Simulation summary

CuS2 in Pa-3, started as Pa-3
functional: PET-OMat-S (machine-learned potential)
remark: doubtful: it includes the strain energy of another functional's geometry
energy of formation: -0.10 eV/atom

tetragonal WHfC$_{2}$ in P4/mmm
functional: DFT-PBE
energy of formation: -0.42 eV/atom

rhombohedral B$_{2}$AlN$_{3}$ in R3
functional: DFT-PBE
energy of formation: -0.93 eV/atom

trigonal Sn$_{4}$S$_{6}$SeTe in P3m1
functional: PBE+D3(BJ)
energy of formation: -0.20 eV/atom

SbAgSn2Bi2 in P-6m2
functional: PET-OMat-S (machine-learned potential)
energy of formation: 0.16 eV/atom

Pb3La3TlGa2 in P3
functional: DFT (r2SCAN)
remark: doubtful: it includes the strain energy of another functional's geometry
energy of formation: -0.55 eV/atom

rhombohedral Bi$_{2}$Pt$_{2}$YGd in R3m
functional: LAK
remark: doubtful: it includes the strain energy of another functional's geometry
energy of formation: -1.01 eV/atom

rhombohedral AlIn$_{4}$N$_{5}$ in R3m
functional: PET-MAD-S 1.6 (machine-learned potential)
energy of formation: -0.34 eV/atom

rhombohedral Si$_{2}$CrMo$_{2}$N$_{5}$ in R3m
functional: PET-OMat-S (machine-learned potential)
remark: not the ground state
energy of formation: -0.34 eV/atom

hexagonal V$_{2}$ScN$_{2}$I in P$\bar{6}$m2
functional: DFT-PBEsol
energy of formation: -0.90 eV/atom

tetragonal TiSi$_{2}$ in I4/mmm
functional: DFT-PBE
remark: doubtful: it includes the strain energy of another functional's geometry
energy of formation: -0.35 eV/atom
lab value: TiSi2 (Fddd): formation enthalpy -171 kJ/mol (solute-solvent drop calorimetry)

CdLaYO4 in I4mm
functional: DFT-PBE
energy of formation: -2.38 eV/atom

tetragonal GaIn$_{4}$PAs$_{4}$ in I4mm
functional: rSCAN
remark: doubtful: it includes the strain energy of another functional's geometry
energy of formation: -0.08 eV/atom

orthorhombic WZrMn$_{2}$O$_{8}$ in Amm2
functional: DFT (r2SCAN)
remark: doubtful: it includes the strain energy of another functional's geometry
energy of formation: -2.35 eV/atom

monoclinic Ti$_{3}$ZrSi$_{4}$ in Pm
functional: DFT (LDA)
remark: doubtful: it includes the strain energy of another functional's geometry
energy of formation: -0.89 eV/atom

monoclinic NaBaSi$_{4}$ in P2/m
functional: DFT (LDA)
remark: doubtful: it includes the strain energy of another functional's geometry
energy of formation: -0.19 eV/atom

rhombohedral TaTiCN in R3m
functional: PET-OMat-S (machine-learned potential)
energy of formation: -1.13 eV/atom

trigonal Bi$_{2}$Pb$_{2}$Ba in P$\bar{3}$m1
functional: DFT (LDA)
energy of formation: -0.34 eV/atom

Sc4GaAlAs6 in P3m1
functional: DFT-PBE
remark: doubtful: it includes the strain energy of another functional's geometry
energy of formation: -0.70 eV/atom

orthorhombic Sn$_{2}$NbScF$_{6}$ in Amm2
functional: r2SCAN+rVV10
energy of formation: -2.49 eV/atom

trigonal HgPbTe$_{2}$ in P3m1
functional: rVV10
energy of formation: -0.07 eV/atom

orthorhombic TiHgO$_{2}$Cl$_{2}$ in Pmm2
functional: DFT (LDA)
remark: doubtful: it includes the strain energy of another functional's geometry
energy of formation: -1.83 eV/atom

rhombohedral Bi$_{2}$CuAgLi$_{4}$ in R3m
functional: PBE+D3(BJ)
remark: doubtful: it includes the strain energy of another functional's geometry
energy of formation: -0.34 eV/atom

cubic CuNb in Pm$\bar{3}$m
functional: LAK
energy of formation: 0.19 eV/atom

trigonal Sn$_{2}$GeGa$_{5}$ in P3m1
functional: optB88-vdW
remark: doubtful: it includes the strain energy of another functional's geometry
energy of formation: 0.12 eV/atom

rhombohedral NiPt$_{2}$RuSi$_{2}$ in R$\bar{3}$m
functional: DFT-PBE
remark: doubtful: it includes the strain energy of another functional's geometry
energy of formation: -0.06 eV/atom

SnSSe in Pc
functional: MACE-MPA-0 (machine-learned potential)
energy of formation: -0.32 eV/atom

WTaSe$_{4}$, ultrathin sheet
functional: RPBE
remark: doubtful: it includes the strain energy of another functional's geometry
energy of formation: -0.59 eV/atom

trigonal Cu$_{8}$S$_{7}$Se in P3m1
functional: SevenNet-l3i5 (machine-learned potential)
energy of formation: -0.18 eV/atom

hexagonal Ni$_{2}$CoRu in P$\bar{6}$m2
functional: PET-OMat-S (machine-learned potential)
energy of formation: 0.12 eV/atom

zinc-blende SiGe in F-43m
functional: DFT (r2SCAN)
remark: doubtful: it includes the strain energy of another functional's geometry
energy of formation: 0.02 eV/atom

tetragonal Cu$_{3}$Ag$_{3}$Au$_{2}$ in P4mm
functional: PET-MAD-S 1.6 (machine-learned potential)
energy of formation: 0.00 eV/atom